Computed values

Task: estimate the OFR2 result for the (110) surface of AgCl (silver chloride) in No. 136 (17.5 Å thick film) (remark: doubtful: the cells may differ in a second way, such as a distortion that only some of them made, so their differences needn't come from the stated change).
Answer: computed lowest direct bandgap 1.611 eV
Experimentally, bulk AgCl (Fm-3m) has a smallest direct gap of 5.1 eV (roughly, at an unstated temperature, from the absorption edge).

Q: What does r²SCAN+D3(BJ)-ATM give for the (100) surface of ordered CdSn0.5Ge0.5As2 in No. 121 (14.7 Å thick film) (remark: doubtful: the gap is so narrow that the bands may be crossed or inverted)?
A: The computed lowest direct bandgap is 0.107 eV.

Task: estimate the HSE12s result for the (010) surface of Na2PtTe2 in Cmc21 (11.4 Å film).
Answer: computed lowest direct bandgap 1.418 eV

Task: estimate the HSE06 result for the (11-20) surface of Ga4NP2As in P3m1 (3.7 Å film).
Answer: computed lowest direct bandgap 3.154 eV